Simulation summary

Sr3In4O9 (R32) | PBEsol+D3 | conduction-band effective mass: 0.28 m_0
HfO2 (Pca21), (100)-plane biaxial strain: -1% | r²SCAN | cell volume per atom: 11 Å3/atom; vs experiment: unstrained HfO2 (P21/c): volume 11.53 Å³/atom (diffraction)
SrAuCuSi2 (I-4m2), uniaxial strain ∥ [001]: +0.8% | r²SCAN | cell volume per atom: 19 Å3/atom
SnHgS2 (P3m1), uniaxial strain ∥ [11-20]: +0.5% | GGA-PBEsol (remark: doubtful: it relaxed to a cell whose proportions differ from the given one's by over 8%) | cell volume per atom: 26 Å3/atom
ordered Cd0.5Zn0.5S0.75Se0.25 (Cmm2), uniaxial strain ∥ [010]: +3.6% | LDA | E_strain: 5.995 meV/atom | σ (uniaxial, tension positive): 2.380 GPa
ordered Mg0.25Cd0.75Se (R3m) | LDA | cell volume per atom: 27 Å3/atom
Si3C (C2/m), -0.75% biaxial strain in the (001) plane | optB86b-vdW | near-Fermi-level density of states (DOS, window half-width ≈ 0.2 eV): 0.255 states/eV per atom
Al5As2Sb3 (R-3m), -2% biaxial strain in the (11-20) plane | GGA-PBEsol (remark: doubtful) | E_strain: 6.039 meV/atom
NbNiGe (P4/nmm) | HSE | highest Γ-point phonon frequency of the simulation cell: 306.8 cm-1
Ti4PAsBiSb (P2/m), (001)-plane biaxial strain: +1.5% | r²SCAN | lowest zone-center optical phonon frequency (negative if imaginary): 63.74 cm-1
Y3InS6 (R3) | r²SCAN | harmonic mean of the directional hole effective masses: 0.779 m_0
Ru3Sb2 (P-3m1) | HSE | lowest zone-center optical phonon frequency (negative if imaginary): 111.8 cm-1